## MnSc2S4 [Fd-3m]
HSE results
calculated least direct gap: 2.36 eV

## anosovite-type tantalum(V) nitride
HSE results
calculated least direct gap: 2.48 eV

## RuAsTe [P21/c]
HSE results
calculated least direct gap: 1.85 eV
calculated band gap with spin-orbit coupling: 1.60 eV

## scheelite-type sodium pertechnetate
r²SCAN results
calculated least direct gap: 3.16 eV

## BaY2(TeO3)4 [P-1]
r2SCANh results
calculated least direct gap: 4.84 eV
density: 4.79 g/cm³
energy above competing phases: 43 meV/atom

## ordered Mg0.5Cd0.5Te [#160]
HSE results
calculated least direct gap: 2.22 eV
calculated band gap with spin-orbit coupling: 1.93 eV

## Cu2MoO5 [#12]
r2SCANh results
calculated least direct gap: 2.47 eV
calculated band gap with spin-orbit coupling: 2.38 eV
density: 4.73 g/cm³
energy above competing phases: 25 meV/atom

## NaSCN (sodium thiocyanate) [#62]
HSEsol results
calculated least direct gap: 5.35 eV
density: 1.80 g/cm³
energy above competing phases: 115 meV/atom
measured: density 1.7 g/cm³

## CuIn2Se3I [#8]
HSE results
calculated least direct gap: 1.25 eV

## SmAgO2 [#166]
HSEsol results
remark: 4f levels left out
calculated least direct gap: 4.10 eV
calculated band gap with spin-orbit coupling: 3.89 eV

## AgZnGaSe3 [#20]
r²SCAN results
calculated least direct gap: 1.01 eV

## spinel tin nitride
HSE results
calculated least direct gap: 1.71 eV
measured: band gap 1.6 eV (γ, spinel, direct, approximate)

## CsCl-type magnesium oxide
PBE0 results
calculated least direct gap: 6.06 eV
density: 3.72 g/cm³
energy above competing phases: 801 meV/atom
measured: MgO (Fm-3m): band gap 7.7 eV (direct, optical); MgO (magnesia, Fm-3m): density 3.58 g/cm³

## Cu2ZnSiTe4 [#82]
HSE results
calculated least direct gap: 1.48 eV
calculated band gap with spin-orbit coupling: 1.05 eV
measured: Cu2ZnSiTe4 (tetragonal, I-42m): band gap 1.47 eV

## ilmenite-type magnesium metagermanate [#148]
r2SCANh results
calculated least direct gap: 6.05 eV
calculated band gap with spin-orbit coupling: 5.92 eV
density: 5.01 g/cm³
energy above competing phases: 9 meV/atom
measured: density 4.97 g/cm³ (ilmenite); MgGeO3 (Pbca): optical gap 5.68 eV (polycrystal, 295 K, diffuse reflectance)

## YTa3O9 [P21/m]
HSE results
calculated least direct gap: 5.11 eV
calculated band gap with spin-orbit coupling: 4.93 eV